Simulation summary

According to GGA-PBE, the (11-20) surface plane of ordered In0.5Ga0.5P0.5As0.5 in P3m1, no. 156 (6.1 Å thin film) has an EA of 4.3 eV. According to PET-OMAD-S (machine-learned potential), the (100) surface plane of ordered Si1.5Ge0.5C in I-4m2, no. 119 (4.9 Å thin film) has a surface energy per unit area of 1.6 J/m². At the r²SCAN level, the (11-20) surface plane of Ga2NAs in P3m1, no. 156 (3.6 Å thin film) shows an E_vac − E_VBM of 5.5 eV. In the lab, HgS (F-43m) shows a volume of 25.05 Å³/atom (diffraction). At the GGA-PBEsol level, zinc-blende mercury sulfide shows an atomic volume of 25 Å^3/atom.